formula	symmetry	case	method	remark	result	experiment
monoclinic BiKO₂	#15	-	r2SCAN	-	electron effective mass 0.67 m_e	-
Hf2Pt2Sn	P4/mbm	-	PBE	-	volume 19.6 Å³/atom	-
CaCu6O8	Fm-3m	-	r2SCAN	-	density 4.75 g/cm³; cohesive energy 4.25 eV/atom; states at Fermi level 0.31 per eV per atom	-
triclinic PbTaBF₁₀	#1	-	r2SCAN+rVV10	-	density 5.45 g/cm³; cohesive energy 5.24 eV/atom	-
triclinic Sn₂FeFrO₆	#2	-	r2SCAN+U	-	largest atomic moment 3.99 μB; lead of parallel spins over the best other order -5.5 meV per magnetic atom	-
Ga2SeS2	Cc	-	HSEsol	-	calculated band gap 2.73 eV	-
monoclinic lutetium oxyfluoride	#11	-	HSE06	-	volume 13.5 Å³/atom	-
tetragonal Tb₂Ba₃O₅I₂	#136	-	r2SCAN+rVV10	-	density 6.43 g/cm³; energy above competing phases 34 meV/atom	-
hexagonal CrBe₂F₇	#194	-	r2SCAN+U	-	calculated band gap 4.12 eV	-
tetragonal manganese tetrafluoride	#109	-	r2SCANh	-	calculated least direct gap 3.50 eV; density 3.85 g/cm³	-
tetragonal TiUSi	#129	-	r2SCAN+rVV10	the magnetic order is undecided	largest atomic moment 2.46 μB; magnetisation 0.53 T; size of the spin polarisation at Fermi level 65 %; lead of parallel spins over the best other order 2.3 meV per magnetic atom	-
tetragonal AgHoSe₂	#109	-	r2SCAN	4f levels left out	calculated band gap 0.98 eV	-
cubic Co₅Zr	#216	-	r2SCAN	-	magnetic moment 1.28 μB/atom	-
chalcopyrite magnesium silicon phosphide	#122	-	r2SCAN	-	electronic permittivity by r2SCAN 7.72	electronic permittivity = 7.423 (single crystal, in the basal plane, ellipsometry)
KF	F-43m	-	r2SCANh	-	formation energy -2.81 eV/atom	KF (Fm-3m): formation enthalpy = -567 kJ/mol (298.15 K, National Bureau of Standards evaluated thermochemical data)
rhombohedral Fe₁₇Y₂	#166	transition: Curie	r2SCAN linear response, Monte Carlo	-	Curie temperature by linear response 1488 K	Curie temperature = 330 K (Th2Zn17 type)
cubic nickel monoaluminide	#198	compare: structure	RPBE	-	volume in RPBE 12.68 Å³ per atom; formation energy in RPBE -0.613 eV per atom	NiAl (Pm-3m): volume = 11.96 Å³/atom (diffraction); NiAl (Pm-3m): formation enthalpy = -118.5 kJ/mol (298 K)
NaBiF4	P3	-	r2SCAN	-	formation energy -2.76 eV/atom	-
L21 GaHfCo₂	-	-	r2SCAN	-	formation energy -0.46 eV/atom	-
Rh5Ga2Ge	Pbam	-	r2SCAN	-	density 10.95 g/cm³; energy above competing phases -25 meV/atom; cohesive energy 5.16 eV/atom; states at Fermi level 0.45 per eV per atom	-
SrCO3	R3m	-	QSGW	-	least direct gap by QSGW 9.63 eV	-
orthorhombic PtZrGe	#62	-	HSE06	-	volume 17.0 Å³/atom	volume = 16.91 Å³/atom (295 K, diffraction)
tetragonal PdCo₂MnN	#123	-	r2SCAN	-	largest atomic moment 3.30 μB; magnetisation 1.53 T; size of the spin polarisation at Fermi level 67 %; lead of parallel spins over the best other order 60 meV per magnetic atom	-
GdTe	Fm-3m	-	PBE	-	formation energy -1.44 eV/atom	-
tetragonal RuGaO₄	#109	-	a study of an altermagnet's splitting in HSE06 (with r2SCAN+rVV10's k-mesh correction)	-	mean altermagnetic splitting in HSE06 0.117 eV	-
monoclinic RuHgBr₂F₄	#12	-	r2SCAN+rVV10	-	density 6.32 g/cm³; energy above competing phases 4 meV/atom; cohesive energy 3.16 eV/atom	-
hexagonal Hg₂NaO₂I	#180	-	PBE	-	density 7.03 g/cm³; energy above competing phases -51 meV/atom; cohesive energy 2.22 eV/atom	-
tetragonal PbTlF₃	#129	-	r2SCAN+rVV10	-	volume 17.5 Å³/atom	-
orthorhombic Al₂MgLi₂Te₅	#21	treated as non-magnetic	r2SCAN	-	density 3.94 g/cm³; cohesive energy 3.23 eV/atom	-
rhombohedral V₂CrMgO₆	#146	-	r2SCAN	-	calculated least direct gap 0.59 eV	-
M'-lutetium tantalate	#13	-	HSE06	-	calculated band gap 5.78 eV	-
triclinic Li₂Fe₂S₂O₈F₃	#1	-	r2SCAN+U	-	formation energy -2.06 eV/atom	-